When a (001) film of AgCl (≈11 Å thick, Ag → Li substitution at the outermost Ag sites) is calculated with PBE0@PBE, the VBM depth below vacuum is 6.8 eV.

We ran rev-vdW-DF2 on C substituting for N (site 2 of 2) in BN [P-6m2] (4.17% C) and found that its total magnetic moment per cell is 0.999 Bohr magnetons and its largest atomic spin magnetic moment is 0.279 Bohr magnetons.

When the AgFeAs(001) surface [P4/nmm] (12.0 Å slab) is calculated with DFT-PBE (remark: doubtful: it includes the strain energy of another functional's geometry), the E_surf is 0.7 J/m^2.

We ran DFT-PBEsol on a neutral carbon vacancy (site 1 of 2) in ordered Si2.5Ge1.5C [Cm] (pure-element reservoirs, 30-atom supercell) and found that its formation energy E_f is 0.8 eV.

When a neutral Sb vacancy in AlSb [P3m1] (under +1% of biaxial strain in the (0001) plane, 36-atom cell, Al-rich) is calculated with PET-OMat-S (machine-learned potential), the formation energy E_f is 3.1 eV.

We ran WC on an oxygen atom occupying a nitrogen lattice site in KCNS [Pbcm] (1-in-8 replacement) and found that its total magnetic moment per cell is 1 Bohr magnetons and its largest atomic spin magnetic moment is 0.506 Bohr magnetons.

We ran DFT-PBEsol on Ni2O3 [R-3c] and found that its D(E) averaged from about 0.4 eV below to about 0.4 eV above E_F is 0.722 states/eV per atom and its largest atomic spin magnetic moment is 0.000 Bohr magnetons.

When the AgInSe2(100) surface [P4/nmm] (3.9 Å slab) is calculated with DFT-PBEsol, the D(E) averaged from about 0.2 eV below to about 0.2 eV above E_F is 0.210 states/eV per atom.

We ran PW91 on a neutral fluorine vacancy (site 1 of 3) in Mg3FeF8 [Cmmm] (24-atom host supercell) and found that its total magnetic moment per cell is 7 Bohr magnetons and its largest atomic spin magnetic moment is 3.530 Bohr magnetons.

When the CuO(101) surface [P42/mmc] (10.1 Å slab) is calculated with DFT-PBEsol, the E_surf is 0.7 J/m^2.

When a (110) film of PdSn4 (about 8 Å thick) is calculated with DFT (r2SCAN), the calculated band gap is 0.0 eV.

Experimentally, GaS (P63/mmc) has an ionisation energy of 6.5 eV (ultraviolet photoemission in ultrahigh vacuum). We ran PBE+D3(BJ) on a sheet of GaS [R-3m] (3 ML) and found that its VBM depth below vacuum is 5.8 eV.